First-principles data

At the rVV10 level, gamma-gallium(II) selenide (R3m, No. 160) shows a volume of 25.6 Å³ per atom. In experiments on GaSe (P63/mmc), the volume is 24.24 Å³/atom (diffraction). At the MACE-MPA-0 (machine-learned potential) level, GaN (R-3m) shows a volume of 12.5 Å³ per atom. Measurements on GaN (P63mc) find a volume of 11.52 Å³/atom (diffraction). According to DFT-PBEsol, NaGaSi2O6 (C2/c, No. 15) has a volume of 10.6 Å³ per atom. Measurements on it find a volume of 10.42 Å³/atom (235 K, diffraction). According to Stillinger-Weber (force field), Hg2Zn2Se2TeS (R3m, No. 160) has a volume of 25.9 Å³ per atom. According to r2SCAN+rVV10, InCu2Sb (P-6m2, No. 187) has a volume of 18.4 Å³ per atom. According to DFT-PBEsol, TiNiGe (Pnma, No. 62) has a volume of 13.5 Å³ per atom. According to PET-OMat-S (machine-learned potential), MgSi2 (R-3m, No. 166) has a volume of 19.4 Å³ per atom. At the DFT-PBE level, ordered Si0.75Ge0.25C (Pm-3m, No. 221) shows a volume of 8.9 Å³ per atom. At the DFT-PBE level, W3GeSi5 (Imm2) shows a volume of 14.0 Å³ per atom. According to DFT-PBEsol, cadmium thioaluminate (C2, No. 5) has a volume of 22.1 Å³ per atom. Experimentally, CdAl2S4 (I-4) has a volume of 22.82 Å³/atom (diffraction). At the DFT-PBEsol level, wurtzite-derived Zn3WN4 shows a volume of 12.0 Å³ per atom. According to optB88-vdW, NbW3Se2S2Te4 (Pm, No. 6) has a volume of 23.9 Å³ per atom. According to DFT-PBE, MnCoCuAl (P4mm, No. 99) (remark: not the ground state) has a volume of 12.5 Å³ per atom. According to DFT-PBE, ordered Sn0.5Si0.5O2 (I-4, No. 82) has a volume of 18.5 Å³ per atom. At the DFT-PBEsol level, NaCrSe2 (R-3m) shows a volume of 20.2 Å³ per atom. Experimentally, NaCrSe2 (R-3m) has a volume of 20.34 Å³/atom (4 K, diffraction). According to DFT-PBE, CoAgSiGe (Pmc2_1, No. 26) has a volume of 15.4 Å³ per atom. According to PET-OMAD-S (machine-learned potential), ZrCuSiAs (P4/nmm, No. 129) has a volume of 15.7 Å³ per atom. At the PET-OMat-S (machine-learned potential) level, Cd2Hg2ZnS5 (Imm2) shows a volume of 25.2 Å³ per atom. According to r2SCAN+rVV10, rutile hafnium dioxide has a volume of 12.5 Å³ per atom. In the lab, HfO2 (P21/c) shows a volume of 11.53 Å³/atom (diffraction). According to DFT-r2SCAN, tetragonal thallium monosulfide (I4/mcm, No. 140) has a volume of 26.8 Å³ per atom. Measurements on TlS (I4/mcm) find a volume of 25.76 Å³/atom (diffraction). According to PET-MAD-S 1.6 (machine-learned potential), WRuO4 (Cmmm) has a volume of 10.9 Å³ per atom. According to SevenNet-l3i5 (machine-learned potential), monoclinic BaBiO3 (C2/m) has a volume of 17.2 Å³ per atom. In the lab, it shows a volume of 16.35 Å³/atom (diffraction). According to PBE+D3(BJ), MgCdCl2Br2 (Cm, No. 8) has a volume of 25.7 Å³ per atom. According to PET-MAD-S 1.6 (machine-learned potential), ordered Sc0.5In0.5N (I4_1/amd, No. 141) has a volume of 11.9 Å³ per atom.